Simulation summary

[r2SCAN] rhombohedral vanadium tantalum carbide (VTaC2) (R-3m), (11-20) face, 4.6 Å slab: calculated electronic band gap = 0.0 eV
[PET-OMat-S (machine-learned potential)] As2FeAlO6 (R3m): Debye characteristic temperature from elastic data = 390.6 K
[HSE06] hexagonal Ge3 N8 Si3 (P-6): calculated maximum gap around the Fermi energy = 4.680 eV, calculated energy gap between occupied and unoccupied states = 4.680 eV
[PET-OMAD-S (machine-learned potential)] LiZn (Fd-3m): volume = 14 Å^3/atom; vs expt.: volume = 15.14 Å³/atom (diffraction)
[PBE] Co-Ti compound CoTi, thin (110)-oriented layer, about 8 Å thick, with gallium in place of the outermost titanium: average DOS within approximately ±0.2 eV of the Fermi level = 0.696 states/eV per atom, degree of spin polarisation around EF = -12.13 %, largest local spin magnetic moment μ_spin = 0.675 μ_B
[PBEsol] cubic tin ditelluride (Pa-3), (001) face, 14.9 Å slab: electron affinity χ = 4.0 eV
[optB88-vdW] trigonal Co-Ag-Al compound CoAg3Al6 (P3m1), substitutional Pb on the Al site (PbAl) (next to 1 Co), 1 of 18 replaced: average DOS within approximately ±0.4 eV of the Fermi level = 0.296 states/eV per atom
[PBEsol] ScGaAl2N4 (P3m1), Mg substituting for Al (site 1 of 2), 1 in 8: length of lattice vector a = 3.241 Å, c = 10.34 Å, ⟨dNN⟩ (dopant site, 4-fold coordination) = 2.065 Å, per-atom volume change ΔV/V0 = 1.326 %
[GFN1-xTB (tight binding)] rhombohedral C1 Ge3 (R3m), substitutional P on the Ge site (PGe) (site 9 of 12), P doping level: 8.33%: average DOS within approximately ±0.4 eV of the Fermi level = 0.183 states/eV per atom
[PBEsol] trigonal cadmium zinc oxide (CdZnO2) (P3m1), (11-20) face, 16.8 Å slab: electron affinity χ = 5.2 eV
[LDA] hexagonal niobium tungsten selenide (NbWSe4) (P-6m2): average DOS within approximately ±0.4 eV of the Fermi level = 0.398 states/eV per atom
[PBE] trigonal gallium aluminum arsenide (GaAlAs2) (P3m1), neutral As vacancy defect (VAs) (next to 1 Al and 3 Ga), (0001)-oriented, in-plane biaxial strain of +2.4%, supercell size 32 atoms (remark: doubtful): total magnetic moment per cell = 0.333 μ_B, largest local spin magnetic moment μ_spin = 0.036 μ_B
[r2SCAN] monoclinic As3 Nb2 P1 (Cm), (010) face, 5.0 Å slab: WF = 4.4 eV
[PBE] monoclinic Cd3 Se1 Te2 (C2), neutral Se vacancy defect (VSe), supercell size: 24 atoms (remark: doubtful: the average over energy may be far from the value at the Fermi level itself, and can even change the other way): average DOS within approximately ±0.4 eV of the Fermi level = 0.014 states/eV per atom
[LDA] TiAl (P4/nmm), (100) surface, 5.6 Å film: WF = 3.8 eV
[PBE] rhombohedral B1 Be2 Cs1 F2 O3 (R32): length of lattice vector a = 4.493 Å, c = 21.88 Å; vs expt.: a = 4.439, c = 21.125 Å (single crystal)
[PET-MAD-S 1.6 (machine-learned potential)] trigonal cadmium mercury zinc sulfide (CdHgZn6S8) (P3m1), neutral S vacancy defect (VS) (site 4 of 8), supercell size: 48 atoms, reference: pure elements: formation enthalpy = 4.2 eV
[r2SCAN] tetragonal In1 N2 P2 Y3 (P4/mmm): volume = 19 Å^3/atom
[revPBE] HfZrSiGeO8 (I-4) (remark: doubtful: it includes the strain energy of another functional's geometry): ΔE_mix vs. I-4 HfZrGe2O8 and I-4 HfZrSi2O8 = 5.378 meV atom⁻¹
[PBE+D4] rhombohedral indium gallium aluminum oxide (In2GaAlO6) (R3), neutral In vacancy defect (VIn) (site 1 of 2), supercell size: 40 atoms: total magnetic moment per cell = 3 μ_B, largest local spin magnetic moment μ_spin = 0.540 μ_B
[MACE-MPA-0 (machine-learned potential)] monoclinic Pt-Ni-Al compound PtNiAl2 (P21), (100) face, 9.5 Å slab: surface energy γ = 1.4 J m-2
[SevenNet-l3i5 (machine-learned potential)] monoclinic indium aluminum phosphide (In3Al2P5) (Cm), neutral P vacancy defect (VP) (site 3 of 5), supercell size: 30 atoms, reference: pure elements: formation enthalpy = 3.9 eV
[HSE06@PBE] wurtzite ZnSe (P63mc), (10-10) surface, 3.5 Å film: calculated minimum direct band gap = 3.192 eV; vs expt.: bulk ZnSe (wurtzite, P63mc): band gap = 2.8 eV
[LDA] SiGe (P3m1): length of lattice vector a = 3.875 Å, c = 6.403 Å
[PBE] cubic Re1 S1 Te1 (F-43m), (001) face, 5.1 Å slab: WF = 4.8 eV
[PBEsol] orthorhombic titanium tungsten silicide (TiWSi4) (F222), (110) face, 8.1 Å slab: mean NN distance = 2.478 Å, vertical distance between the film's topmost and bottommost nuclei = 7.306 Å, smallest interatomic separation = 2.430 Å
[PBEsol] rhombohedral gallium aluminum nitride (GaAlN2) (R-3m), (11-20) face, 7.3 Å slab: electron affinity χ = 4.5 eV
[PBEsol] Si2CGe (R3m), N substituting for C (site 2 of 2), 1 in 8: substitution energy = -0.2 eV
[HSE06@PBE] monoclinic Ge1 Na2 O4 Zn1 (C2/m), (010) face, 7.6 Å slab: calculated electronic band gap = 3.0 eV
[r2SCAN] VCo2Ni (R-3m) (remark: doubtful): average DOS within approximately ±0.4 eV of the Fermi level = 0.621 states/eV per atom, degree of spin polarisation around EF = -52.03 %, largest local spin magnetic moment μ_spin = 1.119 μ_B
[WC] orthorhombic titanium tantalum niobium carbide (TiTa2NbC4) (Cmmm): average DOS within approximately ±0.4 eV of the Fermi level = 0.313 states/eV per atom
[PBE] monoclinic Al3 As1 Ga1 P3 (Cm): volume = 22 Å^3/atom